Calculated properties

Compound; Space group; measured; Functional; Volume per atom [Å3/atom]
Sr2Sb2O2S3; #12; -; r2SCAN; 22.0
CsKUBr6; #216; -; MACE-MPA-0 (machine-learned potential); 40.6
V4CrMn; #123; -; MACE-MPA-0 (machine-learned potential); 12.5
RbAgCl3; #15; -; PBEsol; 30.0
VPtSe3Te; #6; -; rVV10; 23.0
TaNb2Se3; #155; -; MS-PBEl; 17.5
CaPdP; Amm2; -; PBEsol; 19.4
BaSrSnO4; #36; -; PBEsol; 15.6
CsCl-type SmRh; -; volume 20.82 Å³/atom (diffraction); PBEsol; 20.0
BeAg2SiTe4; #42; -; BEEF-vdW; 29.4
BiInTe3; #11; -; HSE06+D3; 40.0
AlGa2B3N6; #157; -; PBEsol; 8.4